Calculated properties

Within hybrid DFT (HSE06), ScCu4Al [F-43m, no. 216] is found to have a calculated band gap of 0.00 eV. Within GW (G0W0 from PBE), γ-TiAl [P4/mmm] is found to have a calculated band gap of 0.00 eV. In experiments on TiAl (phase not stated), the band gap is 0 eV (metallic, no gap). SnGeSi6 [Pm, no. 6] (+0.75% shear strain between [100] and [001]) was studied in r2SCAN+SOC (remark: doubtful: the gap is so narrow that the bands may be crossed or inverted), where its calculated band gap equals 0.05 eV. Bi2OS2 [P4/nmm, no. 129] was studied in HSE12+SOC, where its calculated band gap equals 0.69 eV. Experimentally, it has an optical gap of 0.99 eV (from a Tauc plot that assumes a direct transition, at an unstated temperature, by diffuse reflectance, on a powder). BaSrCdAs2 [Cmc21, no. 36] (-2% biaxial strain in the (001) plane) was studied in hybrid DFT (HSE06), where its calculated band gap equals 1.19 eV. Within AM05, TaW5 [Cmmm] (-3.6% uniaxial strain along [001], other dimensions held) is found to have a calculated band gap of 0.00 eV. VGaF6 [R-3, no. 148] (+2.25% biaxial strain in the (0001) plane) was studied in DFT (LDA) (remark: doubtful: it relaxed to a cell whose proportions differ from the given one's by over 8%), where its calculated band gap equals 0.00 eV. Within GFN1-xTB (tight binding), rock-salt AgCl (+1.6% uniaxial strain along [111], other dimensions held) is found to have a calculated band gap of 1.88 eV. Experimentally, unstrained AgCl (Fm-3m) has a band gap of 3.2 eV (indirect). Within DFT (PBEsol), In2Ga3P3Se3 [Pmm2, no. 25] is found to have a calculated band gap of 0.37 eV. Within PBEsol+U, zircon-type LaVO4 is found to have a calculated band gap of 3.17 eV. When LaVO4 (monoclinic monazite, P21/c) is measured, the band gap is 3.5 eV (powder). LaNbO4 [P2/c, no. 13] was studied in hybrid DFT (HSE06), where its calculated band gap equals 4.94 eV. When LaNbO4 (monoclinic fergusonite, C2/c) is measured, the band gap is 4.35 eV (powder, UV-vis diffuse reflectance). GaPSSe3 [P1, no. 1] (+1% biaxial strain in the (001) plane) was studied in hybrid DFT (HSE06), where its calculated band gap equals 2.61 eV. Within DD-PBE0, MgZn2S3 [P63mc, no. 186] (on the lattice of CdZn2S3) is found to have a calculated band gap of 3.75 eV. TiRu7 [Fmm2, no. 42] was studied in hybrid DFT (HSE06), where its calculated band gap equals 0.00 eV. Within DFT (r2SCAN), Ti3Ni3In2Ga [Amm2, no. 38] is found to have a calculated band gap of 0.00 eV. Cd7Se5Te2 [R3m] was studied in hybrid DFT (HSE06), where its calculated band gap equals 0.92 eV.